Calculated properties

DD-r2SCANH gives InAl2N3 (I-4m2, no. 119) (uniaxially strained by +3% along [110]) a theoretical band gap of 3.32 eV.
r2SCAN+D3(BJ)-ATM predicts that Sc2S3 (C2/m) (-0.75% uniaxial strain along [010]) has a theoretical band gap of 1.43 eV. Measurements on unstrained Sc2S3 (Fddd) find a band gap of 2.78 eV.
r2SCAN+D3(BJ) gives SrZnO2 (P3_121, no. 152) a theoretical band gap of 2.79 eV. Experimentally, SrZnO2 (Pnma) has a band gap of 3.95 eV (nanostructure, optical absorption edge).
r²SCAN gives PtIn6 (P4/mmm, no. 123) a theoretical band gap of 0.00 eV.